GaAlNAs (No. 156)
functional: DFT (PBE)
density of states within about 0.2 eV of the Fermi level: 0.142 states/eV per atom
mean Fermi velocity: 4.041 10⁵ m/s

InTe (Fm-3m)
functional: DFT (PBEsol)
volume: 29.0 Å³/atom
lab value: volume = 29.22 Å³/atom (diffraction)